Computed values

Q: What does HSE06 give for Ca7MgV4O12 (P3m1)?
A: The volume is 12 Å³/atom.

Q: What does r²SCAN+rVV10 give for Ba₂Na₂O₃ (No. 166)?
A: The volume is 18 Å³/atom.

Q: What does r²SCAN+rVV10 give for Ra4BaO5 (I4/m)?
A: The volume is 23 Å³/atom.

Q: What does r2SCAN give for FeHfMnSi₂Zr (No. 26)?
A: The volume is 15 Å³/atom.

Task: estimate the r2SCAN result for elpasolite Cs₂F₆LaNa.
Answer: volume 20 Å³/atom

Task: estimate the r2SCAN result for La₂OTh₃ (No. 12).
Answer: volume 29 Å³/atom

Q: What does r2SCAN give for IrVZr (No. 38)?
A: The volume is 17 Å³/atom.

Task: estimate the r2SCAN result for La₁₆Ni₈O₃₃ (No. 82).
Answer: volume 13 Å³/atom

Q: What does r²SCAN+rVV10 give for Pd2Bi (P63/mmc)?
A: The volume is 18 Å³/atom.

Task: estimate the HSE06 result for SnSi2N4 (R-3).
Answer: volume 12 Å³/atom

Q: What does r2SCAN give for B₈Hf₃O₂₀Sn (No. 1)?
A: The volume is 8 Å³/atom.

Task: estimate the PBEsol result for MgPtGe (P-62m).
Answer: volume 17 Å³/atom

Q: What does r2SCAN give for LiMoO₆V (No. 8)?
A: The volume is 12 Å³/atom.

Task: estimate the HSE06+D3 result for CuGaP₄Si₂ (No. 121).
Answer: volume 18 Å³/atom

Q: What does r2SCAN give for C₄CrTi₃ (No. 139)?
A: The volume is 10 Å³/atom.

Task: estimate the r2SCAN result for BiCl₄Cu (No. 91).
Answer: volume 27 Å³/atom

Task: estimate the r²SCAN+U result for V5O12 (C2).
Answer: volume 15 Å³/atom

Q: What does r2SCAN give for La3BN (Pnma)?
A: The volume is 23 Å³/atom.

Q: What does HSE06 give for AgCuN₂Se₂Th₂ (No. 49)?
A: The volume is 19 Å³/atom.

Q: What does r2SCAN give for MgNi₄Sb₂ (No. 140)?
A: The volume is 15 Å³/atom.

Task: estimate the r2SCAN result for O₂Ti (No. 150).
Answer: volume 10 Å³/atom
In experiments on O2Ti (P42/mnm), the volume is 10.41 Å³/atom (diffraction).

Task: estimate the r²SCAN+rVV10 result for (CO2)(BCl3) (P63/mmc).
Answer: volume 22 Å³/atom

Task: estimate the r2SCAN result for Fe2P-type GePt₂ (no spin).
Answer: volume 15 Å³/atom

Task: estimate the r2SCAN result for CsBaSiTe3 (C2/m).
Answer: volume 46 Å³/atom